Crystal & Symmetry & Case & Method & Remark & Result & experiment \\
\hline
Pt2Si & I4/mmm & Rh substituting for Pt, 1 in 16 & r2SCAN & doubtful: the cell's symmetry or starting geometry may have kept it from a lower structure & lattice parameter a 4.035 angstrom; lattice constant c 5.642 angstrom & - \\
Ga7P3Sb4 & Cm & - & r2SCAN & - & lattice parameter a 7.164 angstrom; unit-cell edge length b 4.136 angstrom; lattice constant c 23.80 angstrom & - \\
Rb2H2SeO2Cl4 & Cmc21 & - & r2SCAN & - & lattice parameter a 10.44 angstrom; unit-cell edge length b 9.983 angstrom; lattice constant c 9.233 angstrom & a = 10.342, b = 10.124, c = 9.158 Å (296 K, diffraction, on the paper's own axes) \\
Ti2NbPd8 & C2/m & - & r2SCAN & - & lattice parameter a 13.98 angstrom; unit-cell edge length b 3.956 angstrom; lattice constant c 6.396 angstrom; mass density 10.35 g/cm³; average nearest-neighbour interatomic distance 2.647 angstrom; conventional-cell β 109.4 ° & - \\
Mg2AuAg & - & (110)-oriented slab, thickness: approx. 9 Å & PBEsol & - & lattice parameter a 4.619 angstrom; unit-cell edge length b 6.532 angstrom; average nearest-neighbour interatomic distance 2.776 angstrom; separation of the outermost nuclei along the surface normal 7.034 angstrom & - \\
Co2Ni8Zn & C2/m & - & PBEsol & - & lattice parameter a 12.59 angstrom; unit-cell edge length b 3.479 angstrom; lattice constant c 5.497 angstrom; mass density 9.320 g/cm³; average nearest-neighbour interatomic distance 2.431 angstrom; conventional-cell β 104.9 ° & - \\
In4PAs3 & P222_1 & - & r2SCAN & - & lattice parameter a 6.064 angstrom; unit-cell edge length b 12.09 angstrom; lattice constant c 6.062 angstrom & - \\
Ba2Pt3CuGe4 & C222 & Al-for-Pt substitution (4-fold site), 1 out of 9 & r2SCAN & - & lattice parameter a 6.370 angstrom; unit-cell edge length b 6.343 angstrom; lattice constant c 10.29 angstrom; average distance from the impurity site to the 4 nearest atoms 2.622 angstrom; per-atom volume change ΔV/V_0 0.548 % & - \\
BaMgAg & I4/mmm & - & r2SCAN & - & lattice parameter a 4.752 angstrom; lattice constant c 16.89 angstrom; mass density 4.693 g/cm³; average nearest-neighbour interatomic distance 3.122 angstrom; shortest nearest-neighbor distance 2.902 angstrom & - \\
Sc4RuCu2Ga & R-3m & - & r2SCAN & - & lattice parameter a 4.596 angstrom; lattice constant c 22.61 angstrom; mass density 5.752 g/cm³; average nearest-neighbour interatomic distance 2.762 angstrom; shortest nearest-neighbor distance 2.720 angstrom & - \\
monoclinic fergusonite LuNbO4 & - & P-for-O substitution (4-fold site), 12.5% P substitution & HSE06 & - & lattice parameter a 7.409 angstrom; unit-cell edge length b 11.51 angstrom; lattice constant c 5.230 angstrom; mean dopant–nearest-neighbour distance 2.508 angstrom; per-atom volume change ΔV/V_0 12.36 % & - \\
Au3SnSb2 & Fmmm & - & r2SCAN & - & lattice parameter a 5.677 angstrom; unit-cell edge length b 5.683 angstrom; lattice constant c 17.28 angstrom; mass density 11.36 g/cm³; average nearest-neighbour interatomic distance 2.799 angstrom; average distance between Sb and its 6 nearest neighbours 2.850 angstrom & - \\
CsLiHgSe2 & C2/m & - & r2SCAN & - & lattice parameter a 6.401 angstrom; unit-cell edge length b 14.95 angstrom; lattice constant c 6.440 angstrom & - \\
In7GaSe6S2 & Pm & Cl-for-S substitution (site 2 of 2), 1 out of 4 & r2SCAN+D3(BJ) & - & lattice parameter a 6.850 angstrom; unit-cell edge length b 3.977 angstrom; lattice constant c 16.74 angstrom; average distance from the impurity site to the 3 nearest atoms 2.751 angstrom; per-atom volume change ΔV/V_0 0.885 % & - \\
HfSe3 & P21/m & Cd substituting for Se (site 2 of 3), 1 in 24 & r2SCAN+D3(BJ) & - & lattice parameter a 5.278 angstrom; unit-cell edge length b 3.729 angstrom; lattice constant c 9.548 angstrom; mean dopant–nearest-neighbour distance 2.560 angstrom; per-atom volume change ΔV/V_0 -0.689 % & - \\
zircon-type YbVO4 & - & Hf-for-Yb substitution, 1 out of 6 & PBEsol & - & lattice parameter a 6.946 angstrom; lattice constant c 6.164 angstrom; average distance from the impurity site to the 8 nearest atoms 2.210 angstrom; per-atom volume change ΔV/V_0 -1.515 % & - \\
Ba4SiCl4 & C2/m & - & HSE06 & - & lattice parameter a 15.74 angstrom; unit-cell edge length b 4.734 angstrom; lattice constant c 11.58 angstrom; mass density 3.261 g/cm³; average nearest-neighbour interatomic distance 3.185 angstrom; conventional-cell β 121.9 ° & - \\
double perovskite NaLa2RuO6 & - & - & r2SCAN & not the ground state & lattice parameter a 5.604 angstrom; unit-cell edge length b 5.930 angstrom; lattice constant c 9.744 angstrom & a = 5.596, b = 5.91, c = 8.001 Å (monoclinic double perovskite, 4 K, P21/n setting, neutron powder diffraction, on the paper's own axes) \\
LiSc4AgZn2 & C2/m & - & r2SCAN & - & lattice parameter a 8.280 angstrom; unit-cell edge length b 4.783 angstrom; lattice constant c 8.300 angstrom; mass density 4.556 g/cm³; average nearest-neighbour interatomic distance 2.889 angstrom; average distance between Li and its 14 nearest neighbours 3.105 angstrom & - \\
1T-HfSe2 & P-3m1 & - & r2SCAN+rVV10 & - & lattice parameter a 3.752 angstrom; lattice constant c 6.209 angstrom & a = 3.75 Å (hexagonal) \\
PtAgCuAl3 & Pmm2 & Fe-for-Cu substitution, 1 out of 4 & r2SCAN & - & lattice parameter a 4.135 angstrom; unit-cell edge length b 4.159 angstrom; lattice constant c 5.982 angstrom; average distance from the impurity site to the 8 nearest atoms 2.534 angstrom; per-atom volume change ΔV/V_0 0.310 % & - \\
SrMg2Pt & R3m & Fe-for-Pt substitution, 1 out of 8 & r2SCAN & - & lattice parameter a 4.660 angstrom; lattice constant c 16.97 angstrom; average distance from the impurity site to the 7 nearest atoms 2.892 angstrom; per-atom volume change ΔV/V_0 0.826 % & - \\
enargite-type Cu3SbS4 & - & - & PBEsol & - & lattice parameter a 7.513 angstrom; unit-cell edge length b 6.490 angstrom; lattice constant c 6.221 angstrom; mass density 4.825 g/cm³; average nearest-neighbour interatomic distance 2.282 angstrom; average distance between Cu and its 4 nearest neighbours 2.266 angstrom & Cu3SbS4 (famatinite, I-42m): density = 4.635 g/cm³ (300 K) \\
RbGaF3 & P-1 & - & r2SCAN & - & lattice parameter a 4.593 angstrom; lattice constant c 6.710 angstrom; mass density 3.739 g/cm³ & - \\